* AlGa3Co8Ta4 (space group Pm-3m): DFT (r2SCAN) magnetic moment 0.50 μB/atom
* InW8V (space group R3m): DFT (r2SCAN) (remark: the magnetic order is undecided) magnetic moment 0.00 μB/atom
* PdMo (space group P-3m1): DFT (r2SCAN) magnetic moment 0.00 μB/atom
* Hf4CsGe4Te4 (space group Cmmm): r2SCAN+rVV10 magnetic moment 0.00 μB/atom
* PdNi3 (space group I4/mmm): DFT (r2SCAN) magnetic moment 0.67 μB/atom [observed: Ni0.75Pd0.25 (alloy, Fm-3m): saturation moment per atom 0.59 μB]
* ZrZn2Rb2SeS4 (space group Cmcm): DFT (r2SCAN) magnetic moment 0.00 μB/atom
* ZrTe3 (space group P-3m1): r2SCAN+rVV10 magnetic moment 0.00 μB/atom
* MoB2O6 (space group Pmn2_1): DFT (r2SCAN) magnetic moment 0.00 μB/atom
* MgAc2SiN4 (space group P2_1/m): DFT (r2SCAN) magnetic moment 0.00 μB/atom
* Sc2GeS4 (space group Fd-3m): DFT (r2SCAN) magnetic moment 0.00 μB/atom
* Al3CsSb2Te2 (space group P4_2/mmc): r2SCAN+rVV10 magnetic moment 0.00 μB/atom
* GaNi6Ge2Sb (space group Cmcm): DFT (r2SCAN) magnetic moment 0.00 μB/atom
* Ir2Mo (space group Immm): DFT (r2SCAN) magnetic moment 0.00 μB/atom
* Ru4WSc2Lu (space group R-3m): DFT (r2SCAN) magnetic moment 0.00 μB/atom
* In2Sr3Ge3O12 garnet: r2SCAN+rVV10 magnetic moment 0.00 μB/atom
* NiAcF6 (space group P-1): r2SCAN+U magnetic moment 0.00 μB/atom
* Ra2MgO2F2 (space group I4/mmm): DFT (r2SCAN) magnetic moment 0.00 μB/atom
* TlPa2O6 (space group P-3m1): r2SCAN+rVV10 magnetic moment 0.00 μB/atom
* Ba5Zn2B4O12F2 (space group C2/c): DFT (r2SCAN) magnetic moment 0.00 μB/atom
* Y2VO8As (space group I-4m2): DFT (r2SCAN) magnetic moment 0.00 μB/atom
* TlCl (thallium monochloride) (space group Cmcm): r2SCAN+rVV10 magnetic moment 0.00 μB/atom
* VTiGe (space group P4/nmm): DFT (r2SCAN) (remark: the magnetic order is undecided) magnetic moment 0.00 μB/atom
* Mg2RhSb3O12H2 (space group P-1): DFT (PBEsol) magnetic moment 0.00 μB/atom
* Al2MgSi34C36 (space group Cm): r2SCANh magnetic moment 0.00 μB/atom